Simulation summary

MACE-MPA-0 (machine-learned potential) predicts that GeSnSi2O8 (Immm) has a bulk modulus B of 233 GPa.
r2SCAN+D3(BJ) predicts that the (101) surface plane of tetragonal CuTh₂ (I4/mcm) (t_film = 6.7 Å) has an electronic DOS in a window of about ±0.2 eV centered on the Fermi energy of 1.281 states/eV per atom.
r2SCAN meta-GGA predicts that the (110) surface plane of tetragonal PbSeSn₄Te₄ (I4mm) (t_film = 9.6 Å) has a valence band maximum below the vacuum level of 4.5 eV.
GGA-PBEsol gives monoclinic BiGe₂SbTe₅ (Cm) a lattice parameter a of 13.45 Å, a length of lattice vector b of 6.059 Å and a cell parameter along the c axis of 9.514 Å.
rigid-ion Morse (force field) gives Co2TiSnO6 (R3) a mean atomic volume of 11 A^3/atom.
PBE+D3 gives the (110) surface plane of stishovite (silicon dioxide) (P4₂/mnm) (t_film = 5.9 Å) (remark: doubtful: it includes the strain energy of another functional's geometry) a surface energy σ of 1.3 J m⁻². Experiment gives SiO2 (phase not stated) a mean surface energy of 0.287 J/m².
r2SCAN+rVV10 gives the (100) surface plane of tetragonal FeLiP (P4/nmm) (t_film = 3.7 Å) (remark: doubtful) an electronic DOS in a window of about ±0.2 eV centered on the Fermi energy of 0.753 states/eV per atom.
SCAN predicts that orthorhombic BrClCsIPb (Pmmm) (remark: doubtful: it includes the strain energy of another functional's geometry) has an enthalpy of mixing ΔH_mix from the P4/mmm end members CsPbCl₂Br and CsPbI₂Br of 6.93 meV per atom.
HSE06@PBE predicts that the (11-20) surface plane of wurtzite GeSi (P6₃mc) (3.9-Å-thick slab passivated with hydrogen) has a calculated energy gap of 3.7 eV. In the lab, Si0.5Ge0.5 (alloy, amorphous) shows an optical gap of 1.43 eV (film, hydrogenated a-Si,Ge:H, about 50 at.% Ge, magnetron sputtered, Tauc plot).
r2SCAN meta-GGA gives Ti_Mo in monoclinic AgMo (P2₁/m) (substitution level 1/16) an electronic DOS in a window of about ±0.4 eV centered on the Fermi energy of 0.538 states/eV per atom.
r2SCAN meta-GGA gives Sb_Si (site 1 of 4) in monoclinic PdPt₂Si₄Ti (Pm) (6.25% Sb doping) a lattice parameter a of 5.593 Å, a length of lattice vector b of 3.560 Å, a cell parameter along the c axis of 6.250 Å, an average nearest-neighbor distance at the 8-coordinate dopant site of 2.734 Å and a volume change per atom of 2.220 %.
rev-vdW-DF2 gives trigonal BrIPb (P3m1) a mean atomic volume of 39 A^3/atom.
DFT-LDA gives the (010) surface plane of monoclinic gold monoselenide (C2/m) (t_film = 5.6 Å) a work function of 5.1 eV.
GGA-PBE predicts that the (0001) surface plane of trigonal Co₂Fe (P-3m1) (t_film = 6.1 Å) has a magnetization M of 1.9 μ_B/atom.
GGA-PBE gives IrPdSi2 (Pmn21) an electronic DOS in a window of about ±0.2 eV centered on the Fermi energy of 0.184 states/eV per atom.
GGA-PBE predicts that the (010) surface of ZrTiSi2 (Pmn21) (20.1 Å film) (remark: doubtful: it includes the strain energy of another functional's geometry) has a surface energy σ of 2.5 J m⁻².
GGA-PBEsol predicts that Mn substituting for Mo in WMoN2 (P3m1) (25% Mn) (remark: doubtful) has an electronic DOS in a window of about ±0.4 eV centered on the Fermi energy of 0.544 states/eV per atom.
DFT-LDA gives the (11-20) surface plane of rhombohedral SSeZn₂ (R3m) (t_film = 5.8 Å) (remark: doubtful: it includes the strain energy of another functional's geometry) a surface energy σ of 0.6 J m⁻².
PBE+D3(BJ) predicts that trigonal GaInN₂ (P3m1) has a calculated energy gap of 0.3 eV. In the lab, In0.5Ga0.5N (alloy, wurtzite, P63mc) shows a band gap of 1.75 eV (film, 295 K, optical absorption).
PET-OMat-S (machine-learned potential) predicts that the (001) surface plane of orthorhombic Al₄CoLa (Pmma) (t_film = 6.9 Å) has a surface energy σ of 0.9 J m⁻².
GGA-PBE predicts that v_Te⁰ in NiAs-type iron(II) telluride (supercell size: 32 atoms) has an average outward relaxation of the first-neighbor shell around the defect of 0.034 Å and a maximum atomic displacement in the host lattice of 0.106 Å.
r2SCAN+D3(BJ) gives a sheet of WMoO4 (Cm) (2 layers) a valence band maximum below the vacuum level of 6.5 eV.
GGA-PBEsol gives a neutral Sn vacancy (4-fold site) in spinel Sn3N4 (Fd-3m) (28-atom cell) a calculated energy gap between occupied and unoccupied states of 0.000 eV.
r2SCAN meta-GGA predicts that the (10-10) surface plane of cadmoselite (cadmium selenide) (t_film = 7.6 Å) has an E_vac − E_CBM of 4.2 eV. As measured, CdSe (hexagonal, P63mc) has an electron affinity of 4.95 eV.